First-principles data

With hybrid DFT (HSE06), we obtain for orthorhombic CrAsSiO (space group Pmmn) (all spins aligned parallel) a calculated band gap of 0.00 eV.
Calculations on tetragonal Sr3Ga (space group P4/mmm) with TM yield an average volume per atom of 40.1 Å³/atom.
With HISS+SOC, we obtain for orthorhombic YIr2B2 (space group Fddd) a D(E) averaged from about 0.2 eV below to about 0.2 eV above E_F of 0.303 states/eV per atom.
As measured, CuGaS2 (I-42d) has a band gap of 2.5 eV (chalcopyrite, 298 K). With hybrid DFT (HSE06), we obtain for chalcopyrite CuGaS2 (space group I-42d) a calculated smallest direct gap of 2.202 eV.
With DFT (LDA), we obtain for InGaSTe (space group R3m) an electron band mass of 0.12 m_0.
Calculations on tetragonal MnPt9Au2 (space group P4/mmm) (under biaxial strain of +1.5% in the (100) plane) with DFT (LDA) yield a D(E) averaged from about 0.4 eV below to about 0.4 eV above E_F of 1.029 states/eV per atom, a degree of spin polarisation around E_F of 9.83 % and a maximum atom-resolved spin moment of 3.466 μB.
Calculations on orthorhombic NbV2Si (space group Ama2) with DFT (r2SCAN) yield a D(E) averaged from about 0.2 eV below to about 0.2 eV above E_F of 1.207 states/eV per atom.
Calculations on orthorhombic Al4ZrGeO10 (space group Amm2) with AM05 yield a calculated smallest direct gap of 4.092 eV.
Experimentally, C12H6Se6 (C2/c) has a volume of 16.01 Å³/atom (295 K, diffraction). Calculations on C12H6Se6 (space group C2/c) with r²SCAN+D3(BJ)-ATM+SOC yield an average volume per atom of 15.3 Å³/atom.
Calculations on monoclinic Ag2InGaSeTe3 (space group Cm) (Cm chemical order, 50% hetero-pairs) with DFT (PBEsol) yield an E_rel (reference: P1 ordering, 67% unlike pairs) of 24.75 meV atom⁻¹.
Calculations on MnFe2Sn3 (space group Cmmm) with PET-OMat-S (machine-learned potential) yield an average volume per atom of 18.4 Å³/atom.
Calculations on purple plague (AuAl2) (shear strain of +1.5% between the [001] and [110] directions) with DFT (LDA) yield a D(E) averaged from about 0.2 eV below to about 0.2 eV above E_F of 0.294 states/eV per atom and a mean carrier speed at the Fermi energy of 11.27 10⁵ m/s.
With DFT (LDA), we obtain for tetragonal FeAlSn (space group I4mm) (remark: doubtful: it includes the strain energy of another functional's geometry) a ΔH_f of -0.03 eV/atom.
With DFT (PBEsol), we obtain for tetragonal LuNbO4 (space group I41/amd) an average volume per atom of 13.9 Å³/atom.
With DFT (PBEsol), we obtain for tetragonal Mg3Lu4Al (space group P4/mmm) a lowest Γ-point phonon frequency excluding acoustic modes (imaginary reported as negative) of 53.11 1/cm.
With r²SCAN+rVV10, we obtain for cubic Ca3ZnO (space group Pm-3m) a ΔH_f of -1.35 eV/atom.
With DFT (r2SCAN), we obtain for monoclinic CoCrRhSe4 (space group Cm) a D(E) averaged from about 0.2 eV below to about 0.2 eV above E_F of 0.363 states/eV per atom, a degree of spin polarisation around E_F of 53.73 % and a maximum atom-resolved spin moment of 3.158 μB.
Calculations on orthorhombic Ta3Ti2W3 (space group Immm) with hybrid DFT (HSE06) yield an average volume per atom of 16.9 Å³/atom.
With DFT (PBEsol), we obtain for monoclinic Pb2ZrSnO6 (space group Pm) (under biaxial strain of -0.75% in the (001) plane) an average volume per atom of 14.0 Å³/atom.
With r²SCAN+D3(BJ), we obtain for trigonal Hf2ZrS5Se (space group P3m1) a hole effective mass (harmonic mean over directions) of 0.334 m_0 and a median ħω of optical transitions of 4.609 eV.
With DFT (PBEsol), we obtain for orthorhombic Ca2MgAu2 (space group Immm) a D(E) averaged from about 0.2 eV below to about 0.2 eV above E_F of 0.530 states/eV per atom, a G_VRH of 21.65 GPa, an E_Hill of 57.43 GPa, a Poisson's ratio ν_H in the Hill approximation of 0.326, a polycrystalline longitudinal sound velocity of 3.473 km s⁻¹ and a polycrystalline transverse sound velocity of 1.764 km s⁻¹.
Calculations on tetragonal Mn5Fe4Rh (space group P4/mmm) with optPBE-vdW yield a ΔH_f of 0.05 eV/atom.
Calculations on rhombohedral In2NAs (space group R3m) (in the unit cell of In2NSb) with DFT (PBEsol) yield a calculated band gap of 0.00 eV.
Calculations on VMn2GaO6 (space group R3) (-0.8% biaxial strain in the (0001) plane) with DFT (PBEsol) yield an average volume per atom of 9.9 Å³/atom.
Calculations on CaYPd4Si2P2 (space group P4mm) with SG4 yield a R at 589 nm of 46.43 %, a real part of the complex refractive index at 589 nm of 2.693, a 589 nm extinction coefficient of 2.544, a real part of the complex refractive index at 193 nm of 1.889 and a 193 nm extinction coefficient of 1.765.
With MACE-MPA-0 (machine-learned potential), we obtain for rhombohedral TaNb2WC4 (space group R-3m) (R-3m chemical order, 20% hetero-pairs) a G_VRH of 80.21 GPa, an E_Hill of 223.3 GPa, a Γ-point frequency of the computational cell's topmost phonon branch of 665.1 1/cm, an E_rel (reference: R3m ordering, 20% unlike pairs) of 0.768 meV atom⁻¹, a Poisson's ratio ν_H in the Hill approximation of 0.392 and a polycrystalline longitudinal sound velocity of 6.352 km s⁻¹.
Calculations on trigonal LiSmCu2P2 (space group P-3m1) with DFT (PBEsol) yield an a of 3.963 Å, a lattice parameter c of 6.608 Å, a crystal density of 6.400 g/cm3 and an average nearest-neighbor distance of 2.462 Å.
With SOGGA, we obtain for rocksalt YSe (space group Fm-3m) a D(E) averaged from about 0.2 eV below to about 0.2 eV above E_F of 0.483 states/eV per atom and a mean carrier speed at the Fermi energy of 8.624 10⁵ m/s.
Calculations on rhombohedral GaS (space group R-3m) (under biaxial strain of -1% in the (10-10) plane) with r²SCAN+D3(BJ) yield an electron band mass of 0.49 m_0.
With HSE06+D3, we obtain for monoclinic C12H8O2S (space group C2/c) (external pressure of 0.5 GPa) a maximum first-shell O–neighbour separation r_max of 1.434 Å and a ΔV/V_0 of -3.945 %.
With HSE03, we obtain for tetragonal FeO (space group I4/mmm) (remark: not the ground state) a magnetization M of 0.00 μB/atom.
In experiments on Co2B (I4/mcm), the volume is 8.85 Å³/atom (diffraction). With DFT (PBEsol), we obtain for Co2B (space group Fddd) (spins ferromagnetic) an average volume per atom of 8.4 Å³/atom.